Simulation summary

Task: estimate the PBEsol result for Mg3MnO4 in Pm-3m (+1% biaxial strain in the (001) plane).
Answer: mean electron effective mass 0.33 electron masses

Task: estimate the BLYP result for a two-dimensional crystal of SnS (under an in-plane biaxial strain of +1.5%).
Answer: ionization potential 4.3 eV

Q: What does LAK give for SnPbGe2 in Pmn21 (biaxially strained by -3% in the (001) plane, cell otherwise fixed)?
A: The calculated band gap is 0.0 eV.

Task: estimate the PBEsol result for HfZrN2 in P4/mmm.
Answer: formation energy -2.0 eV per atom

Q: What does MACE-MPA-0+D3(BJ) (machine-learned potential) give for Ga2Al3P2As3 in R3m (+1% uniaxial strain along [1-100])?
A: The volume is 22 Å³ per atom.

Q: What does PBE give for HfTaPd2Si4 in Pm (-1% biaxial strain in the (100) plane)?
A: The density of states within about 0.2 eV of the Fermi level is 0.339 states/eV per atom, the energy relative to the unstrained cell is 2.267 meV/atom and the mean in-plane stress, positive in tension is -2.208 GPa.

Q: What does r²SCAN give for Mg2Cd3Te5 in R3m (-1% uniaxial strain along [0001])?
A: The mean electron effective mass is 0.13 electron masses.

Task: estimate the PBEsol result for HfWO4 in Cmmm (uniaxially strained by -1% along [001]).
Answer: density of states within about 0.2 eV of the Fermi level 0.704 states/eV per atom

Task: estimate the PBE result for a two-dimensional crystal of AsNbSe4 (in the AsNbS4 lattice).
Answer: density of states within about 0.2 eV of the Fermi level 0.291 states/eV per atom

Q: What does PBE+D3(BJ) give for TiSn3S5Se3 in P3m1 (remark: doubtful: the gap is so narrow that the bands may be inverted)?
A: The hole mass (harmonic mean over directions) is 0.182 m_e.

Task: estimate the PBE result for TiS in Pnma (in the TiSe lattice).
Answer: calculated band gap 0.0 eV

Task: estimate the r²SCAN result for TaSiGe in F222.
Answer: volume 15 Å³ per atom

Task: estimate the PET-OMat-S (machine-learned potential) result for orthorhombic LaScO3 in Pnma.
Answer: volume 14 Å³ per atom
Measurements on it find a volume of 13.31 Å³/atom (diffraction).

Q: What does PBE give for ZnIn2SiO6 in P-6m2?
A: The density is 5.748 g/cm³, the mean distance to the nearest neighbour is 1.918 Å, the lattice constant a is 3.362 Å, the lattice constant c is 12.37 Å and the mean distance from the Si site to its 5 nearest neighbours is 1.831 Å.

Q: What does r²SCAN give for PtGe in F-43m?
A: The volume is 22 Å³ per atom.
Experimentally, PtGe (Pnma) has a volume of 16.08 Å³/atom (diffraction).

Q: What does MS2 give for VTiC2 in P-6m2?
A: The volume is 10 Å³ per atom.

Q: What does PBEsol give for AuCuHg2Si2 in F222 (P = 5 GPa)?
A: The density of states within about 0.2 eV of the Fermi level is 0.349 states/eV per atom.

Q: What does PBEsol give for Sc2InAl2N5 in R-3m?
A: The elastic constant C13 is 95.84 GPa, the elastic constant C33 is 479.5 GPa, the elastic constant C44 is 137.1 GPa, the Poisson's ratio (Hill average) is 0.225, the longitudinal speed of sound in a polycrystal is 8.898 km/s and the transverse speed of sound in a polycrystal is 5.299 km/s.

Q: What does PBE give for α-LaC2 (P = 4 GPa)?
A: The change in volume is -4.034 %.

Task: estimate the Stillinger-Weber (force field) result for CdZnS2 in P3m1 (+2% uniaxial strain along [11-20]).
Answer: volume 22 Å³ per atom

Task: estimate the r²SCAN result for B3V3N8 in P-6.
Answer: volume 10 Å³ per atom

Task: estimate the r²SCAN result for Hf4ZrN5 in I4/m (biaxially strained by +0.8% in the (001) plane).
Answer: lattice constant a 7.214 Å, lattice constant c 4.515 Å, density 12.37 g/cm³, mean distance to the nearest neighbour 2.250 Å, shortest distance from N to its first shell of neighbours 2.249 Å and longest distance from N to its first shell of neighbours 2.331 Å

Task: estimate the Tersoff (force field) result for SiGe in P3m1.
Answer: volume 21 Å³ per atom

Q: What does LDA give for Fe2RhAl in P4/mmm?
A: The net magnetic moment is 1.0 μB per atom.

Q: What does PBEsol give for Li2IrS3 in C2/m?
A: The density of states within about 0.4 eV of the Fermi level is 0.579 states/eV per atom.

Task: estimate the PBEsol result for HfZr2VO8 in P-4m2.
Answer: largest spin moment on one atom 1.052 μB

Q: What does r²SCAN give for Mg4SSeTe2 in P3m1?
A: The density is 3.342 g/cm³, the mean distance to the nearest neighbour is 2.597 Å, the lattice constant a is 4.346 Å, the lattice constant c is 14.08 Å and the mean distance from the Mg site to its 4 nearest neighbours is 2.660 Å.

Q: What does PBEsol give for TiW2Ge3Si3 in Cm?
A: The density of states within about 0.2 eV of the Fermi level is 0.310 states/eV per atom.

Task: estimate the LDA result for Sn2Pt2S7Se in P3m1 (biaxially strained by -1.5% in the (0001) plane).
Answer: hole mass (harmonic mean over directions) 0.773 m_e

Task: estimate the HSE06@PBE result for NaLuS2 in R-3m.
Answer: calculated band gap 3.3 eV

Q: What does PBEsol give for In3V3N8 in P-6 (remark: doubtful: the gap is so narrow that the bands may be crossed or inverted)?
A: The calculated band gap is 0.1 eV.

Task: estimate the PBEsol result for Zn2SbI in P-6m2.
Answer: density 6.453 g/cm³, mean distance to the nearest neighbour 2.824 Å, lattice constant a 4.057 Å, lattice constant c 6.850 Å and mean distance from the Sb site to its 6 nearest neighbours 2.737 Å